Cs₃RbAuI₂Cl (space group Pm, #6) by PBEsol => shear sound speed (polycrystalline) 1.099 km/s, θ_D from the mean sound velocity 101.0 K
hexagonal Li3P (space group P63/mmc) by PBEsol => m_h* (harmonic average over directions) 0.654 mₑ, shear modulus (VRH average) 35.92 GPa, E_Hill 83.69 GPa, elastic modulus C11 103.6 GPa, elastic modulus C12 22.58 GPa
Ti₅Ga (space group Cmmm, #65), +2% uniaxial strain along [001] by HSE06 => calculated band gap 0.00 eV
Sc₂ZnGeN₄ (space group I4̄, #82) by HSE06 => average volume per atom 12.9 A^3/atom
Ba2HgO2Cl2 (space group C2/m), on the lattice of Sr2HgO2Cl2 by G0W0+BSE => exciton binding energy (lowest direct state) 1.246 eV, lowest optically allowed excitonic transition energy 5.214 eV, real part of the complex refractive index at 589 nm with excitonic effects 2.039
Ga₄Al₃N₇ (space group R3m, #160), on the lattice of Sc4Al3N7 by HSE06 => calculated band gap 2.18 eV
Cu2NiSiO4 (space group P2/m) by r2SCAN (remark: doubtful) => m_h* (harmonic average over directions) 1.003 mₑ
Mg6TiNb2Pb3 (space group C2/m) by r2SCAN => calculated density 6.788 g/cm^3, average nearest-neighbor distance 3.020 Å, unit-cell parameter a 10.71 Å, length of lattice vector b 6.078 Å, c-axis length 7.529 Å, lattice angle β of the conventional cell 91.13 °
MgBe2HgTe4 (space group P-42m) by MACE-MPA-0 (machine-learned potential) => formation energy per atom -0.39 eV atom⁻¹
K2BaSrSb2 (space group P-4m2) by r2SCAN => static dielectric constant κ 9.0
Sc₅Y₃N₈ (space group R3̄m, #166) by HSE06 => formation energy per atom -1.95 eV atom⁻¹
ordered MoAs₀.₄P₀.₆ (space group P6̄m2, #187) by PET-OMat-S (machine-learned potential) (remark: without LO-TO splitting) => ω_max(Γ) 428 cm^-1
BiInO₃ (space group R3c, #161) by r2SCAN => formation energy per atom -1.54 eV atom⁻¹
HP3-SiS₂ by HSE06 => calculated band gap 4.23 eV
LaNaOTe (space group P4/nmm, #129) by r2SCAN => calculated density 5.283 g/cm^3, average nearest-neighbor distance 2.728 Å, unit-cell parameter a 4.320 Å, c-axis length 10.29 Å, mean Te-site bond distance (CN = 4) 3.028 Å
AgTlTe (space group Pnma, #62), -0.8% biaxial strain in the (001) plane by PBEsol => average volume per atom 26.7 A^3/atom [experimental value: unstrained AgTlTe (Pnma): volume = 27.63 Å³/atom (diffraction)]